DFT results

compound & symmetry & experiment & method & result \\
\hline
Au6SeS2 & P4_2/nnm & - & r²SCAN+D4 & volume per atom 25.4 Å³ per atom \\
AgYTe2 & R3m & - & HSE06 hybrid DFT & calculated minimum direct band gap 2.40 eV \\
CuCl & P-43m & CuCl (P63mc): volume 21.25 Å³/atom (diffraction) & r2SCAN meta-GGA & volume per atom 19.2 Å³ per atom \\
CsCrF3 & P4/mbm & - & DFT (PBE) & calculated minimum direct band gap 1.67 eV \\
bismuth(III) oxide (Bi2O3) & Iba2 & Bi2O3 (P21/c): cohesive energy 1735.6 kJ/mol (298 K, enthalpy of atomisation at 298.15 K); Bi2O3 (α (bismite), P21/c): density 9.371 g/cm³ (298 K, X-ray density) & r²SCAN+rVV10 & mass density 9.08 g/cc; cohesive energy per atom 4.02 eV atom⁻¹ \\
TlMgBr3 & Pnma & - & HSEsol & calculated minimum direct band gap 4.23 eV; calculated band gap with SOC 3.94 eV; mass density 5.52 g/cc; energy relative to the most stable decomposition products 36 meV atom⁻¹ \\
RbPtIn3Pb & Pmm2 & - & HSE06 hybrid DFT & magnetic moment 0.00 μB per atom \\
LaSiTe3 & P2_1/c & - & r²SCAN+rVV10 & mass density 5.69 g/cc; cohesive energy per atom 4.33 eV atom⁻¹ \\